Simulation summary

ScSI (Pmmn), at the r2SCAN+rVV10 geometry | CAM-B3LYP | calculated VBM–CBM gap: 5.31 eV
Li2O (Fm-3m), at the r2SCAN geometry | CAM-B3LYP | calculated VBM–CBM gap: 9.99 eV; vs expt.: band gap = 8.0 eV (single crystal)
La2Ti2O7 (P21) | r2SCANh | calculated VBM–CBM gap: 4.22 eV; vs expt.: band gap = 3.8 eV (monoclinic perovskite)
δ-AlO(OH) (Pmn21) | DFT-HSE06 | calculated VBM–CBM gap: 7.88 eV
CaMg2Bi2 (P-3m1), on the r2SCAN+rVV10 structure | TASK | calculated VBM–CBM gap: 1.91 eV
LiOH (P4/nmm) | r2SCAN+rVV10 | calculated VBM–CBM gap: 4.89 eV
double perovskite Ba2MgWO6, at the r2SCAN geometry | GLLB-SC | calculated VBM–CBM gap: 5.11 eV
marcasite-type RuAs2 (Pnnm), at the r2SCAN geometry | TASK | calculated VBM–CBM gap: 0.64 eV; vs expt.: band gap = 0.69 eV (powder, temperature-dependent resistivity)
K2Mo3O10 (C2/c) | HSE06+D3 | calculated VBM–CBM gap: 4.96 eV
K3NaSn3Se8 (P4/nbm), at the r2SCAN+rVV10 geometry | DD-r2SCANH with spin-orbit coupling | calculated VBM–CBM gap: 2.85 eV; vs expt.: K3NaSn3Se8 (tetragonal): band gap = 2.2 eV
WCl4 (C2/m) | HSEsol | calculated VBM–CBM gap: 1.24 eV
B1 NaBr | HSEsol | calculated VBM–CBM gap: 5.31 eV; vs expt.: band gap = 7.5 eV (NaCl structure)